Computed values

Within HSE06@PBE, In_Al in rhombohedral ordered Al0.5Ga1.5O3 [R3] (on 1 of 4 sublattice sites) is found to have a calculated widest gap near the Fermi level of 4.656 eV and a calculated gap between filled and empty levels of 4.656 eV. When Al0.5Ga1.5O3 (alloy, monoclinic beta, C2/m) is measured, the band gap is 5.15 eV (film, XPS energy loss onset). N_i^× in monoclinic ordered Ge0.5Si2.5N4 [Pm] (28-atom simulation cell) was studied in HSE06 (remark: doubtful), where its calculated widest gap near the Fermi level equals 2.894 eV.